Computed values

SnWTe<sub>4</sub> (P2/m) was studied in PBEsol, where its density of states within about 0.2 eV of the Fermi level equals 0.527 states/eV per atom.

Within LDA, a sheet of Hf3TiSe4Te4 is found to have a density of states within about 0.2 eV of the Fermi level of 0.281 states/eV per atom.

Within PBEsol, In<sub>3</sub>Ga<sub>2</sub>AlP<sub>6</sub> (Cm) (+2% uniaxial strain along [100], other dimensions held) is found to have a hole mass (harmonic mean over directions) of 0.183 m_e, an energy relative to the unstrained cell of 3.901 meV/atom and a uniaxial stress, positive in tension of 2.798 GPa.

Within MACE-MPA-0 (machine-learned potential), NaScZr<sub>2</sub>O<sub>6</sub> (Fm-3m) is found to have a bulk modulus of 157 GPa.

zirconium diselenide (P-3m1) was studied in optB88-vdW, where its bulk modulus equals 33 GPa.

1T-tin diselenide (P-3m1) was studied in PBE+D3(BJ) (remark: without LO-TO splitting), where its top optical phonon equals 241 cm⁻¹.

Within PBEsol, LiPb2O6I (Fm-3m) (remark: doubtful) is found to have a hole mass (harmonic mean over directions) of 0.999 m_e.

Within PBE, CoNiGeSi (P2<sub>1</sub>) is found to have a shortest distance from Ge to its first shell of neighbours of 2.394 Å and a longest distance from Ge to its first shell of neighbours of 2.879 Å.

AlB2-type hafnium diboride was studied in PBE, where its volume equals 10.0 Å³ per atom. When HfB2 (P6/mmm) is measured, the volume is 9.90 Å³/atom (diffraction).

Within PBE, B1 strontium sulfide (at 1.5 GPa) is found to have a mean electron mass of 0.42 electron masses.

Na2BeSiO4 (Pc) was studied in PBEsol, where its volume equals 10.8 Å³ per atom. Experimentally, Na2BeSiO4 (Pca21) has a volume of 10.51 Å³/atom (diffraction).

Within revPBE, orthorhombic barium titanate (remark: doubtful: it includes the strain energy of another functional's geometry) is found to have an energy relative to the Pm-3m structure of -20.31 meV/atom.

Ca2TiNbO6 (P4/mmm) was studied in MACE-MPA-0 (machine-learned potential) (remark: without LO-TO splitting), where its top optical phonon equals 611 cm⁻¹.

Zn<sub>2</sub>InSc<sub>3</sub>O<sub>8</sub> (R-3m) was studied in PBEsol, where its mean electron mass equals 0.34 electron masses.

Within PBE, Ni<sub>2</sub>AlFe (P4/mmm) (-1.5% uniaxial strain along [001]) is found to have a mean transverse strain of 0.688 %.

Within SevenNet-0 (machine-learned potential), NaBaBi (P-62m) (+1.5% biaxial strain in the (0001) plane) is found to have a volume of 39.1 Å³ per atom. Experiment gives unstrained NaBaBi (P-62m) a volume of 36.16 Å³/atom (diffraction).

rhombohedral graphite (carbon) (R-3m) (+2% biaxial strain in the (0001) plane) was studied in r2SCAN+rVV10, where its strain normal to the (0001) plane equals 0.472 %.

MgZnHf<sub>2</sub>O<sub>6</sub> (R3) was studied in PBE (remark: doubtful), where its hole mass (harmonic mean over directions) equals 2.146 m_e.

Within PBE, YVO<sub>2</sub>Se<sub>2</sub> (P-4m2) (at 6 GPa) is found to have a lattice constant a of 3.557 Å, a lattice constant c of 8.515 Å, a density of 5.084 g/cm³, a mean distance to the nearest neighbour of 2.218 Å, a shortest distance from O to its first shell of neighbours of 2.125 Å and a longest distance from O to its first shell of neighbours of 2.125 Å.

PHF<sub>2</sub> (P2<sub>1</sub>2<sub>1</sub>2<sub>1</sub>) was studied in r2SCAN+D3(BJ), where its lattice constant a equals 4.265 Å, its lattice constant b equals 6.098 Å, its lattice constant c equals 7.500 Å, its density equals 2.383 g/cm³, its mean distance to the nearest neighbour equals 1.507 Å and its shortest distance from F to its first shell of neighbours equals 1.600 Å.

GeBi3SbTe7 (P3m1) was studied in rev-vdW-DF2, where its mean electron mass equals 0.11 electron masses.

Within PBE+U, KHg3NiF9 (P-6c2) is found to have a lattice constant a of 6.922 Å and a lattice constant c of 13.04 Å.

SnSSe (P3m1) (on the lattice of GeSSe) was studied in PET-OMat-S+D3(BJ) (machine-learned potential), where its elastic constant C44 equals 8.18 GPa and its Poisson's ratio (Hill average) equals 0.327.

Within MACE-MPA-0 (machine-learned potential), Nb<sub>3</sub>InN<sub>4</sub> (Pm-3m) (remark: without LO-TO splitting) is found to have a top optical phonon of 383 cm⁻¹.

Within MACE-MPA-0 (machine-learned potential), Co<sub>7</sub>AuIn<sub>4</sub> (P2/m) is found to have a volume of 14.5 Å³ per atom.

GeSi<sub>7</sub> (Amm2) (+1% biaxial strain in the (100) plane, other dimensions held) was studied in PBEsol, where its mean electron mass equals 0.30 electron masses.

Mg<sub>4</sub>Zn<sub>4</sub>S<sub>5</sub>Se<sub>3</sub> (R3m) was studied in PBEsol, where its mean electron mass equals 0.19 electron masses.

Within rVV10, PdWS<sub>2</sub>Se<sub>2</sub> (Cm) is found to have a volume of 21.0 Å³ per atom.

Within PBEsol, spinel cadmium indate (-3% biaxial strain in the (110) plane) is found to have a theoretical band gap of 0.95 eV.

GaAlAs<sub>2</sub> (P3m1) (+0.75% biaxial strain in the (0001) plane) was studied in PBE, where its hole mass (harmonic mean over directions) equals 0.165 m_e.

Within PBEsol, an isolated sheet of TaNI is found to have a density of states within about 0.2 eV of the Fermi level of 0.482 states/eV per atom.

Within SevenNet-0 (machine-learned potential), Ruddlesden-Popper strontium orthotitanate (I4/mmm) is found to have a lowest optical phonon at the zone centre (negative if imaginary) of 100.0 cm⁻¹.